| formula | symmetry | case | experiment | method | calculated VBM–CBM gap [eV] |
|---|---|---|---|---|---|
| Fe3Pt2 | I4/mmm, tetragonal | same cell size and shape as Fe3Co2 | - | PBEsol+DMFT | 0.00 |
| C26H18Se2 | P-1, triclinic | under an applied pressure of 0.5 GPa | - | TASK | 2.24 |
| BaSrSc4O8 | P-31m | - | - | DSH | 6.89 |
| Pb2Mg2SeTe3 | P-4m2 | - | - | evGW0@r2SCAN | 1.12 |
| CO2 | R-3m | - | - | rVV10 | 6.24 |
| ZrAu6Al | P4/mmm, tetragonal | - | - | DFT-PBEsol | 0.00 |
| Sc3RuIr2Al3 | P-62m, hexagonal | - | - | hybrid DFT (HSE06) | 0.00 |
| PdSe2 | Pa-3 | - | PdSe2 (layered pentagonal, Pbca): band gap 0.49 eV (300 K, photoconductor spectral response) | hybrid DFT (HSE06) | 0.00 |
| SrCuGe3 | I4mm, tetragonal | same cell size and shape as SrPdGe3 | - | BEEF-vdW | 0.00 |
| AgCu6 | R-3m, rhombohedral | - | - | DFT (r2SCAN) | 0.00 |
| MnGa2Al6 | P-62m | +2% uniaxial strain along [0001] | - | DFT-PBEsol | 0.00 |
| Pb3Sb2O8 | C2/m, monoclinic | - | - | DFT (LDA) | 1.79 |
| Cs3KAg2P2 | Pm | - | - | rMGGAC | 1.41 |
| CISb | Pmmn | - | - | rev-vdW-DF2 | 1.00 |
| TiMo2S8 | P-3m1, trigonal | - | - | HSE06+D3(BJ) | 0.60 |
| ScHfIrCo | F-43m, cubic | - | - | DFT (LDA) | 0.00 |
| CuHf2Sb3 | P-4m2, tetragonal | - | - | SOGGA | 0.00 |
| Y4SnPTe2 | P2/m, monoclinic | - | - | hybrid DFT (HSE06) | 0.00 |
| Y2O3 | Pbcn, orthorhombic | - | Y2O3 (cubic, Ia-3): band gap 5.6 eV | HSE06@PBE | 6.17 |
| Ta4Al2CN | P-31m, trigonal | - | - | DFT (r2SCAN) | 0.00 |
| Y8P4TeSe3 | Imm2 | at 1 GPa | - | AM05 | 0.00 |
| Sn2Ge5Se7 | R-3m, rhombohedral | +1.5% equibiaxial strain in (0001) | - | hybrid DFT (HSE06) | 0.00 |
| MnPt2Pd8 | C2/m, monoclinic | alternating spin-up and spin-down (110) planes | - | DFT (r2SCAN) | 0.00 |
| Na2SiS3 | C2/m | - | - | hybrid DFT (HSE06) | 3.43 |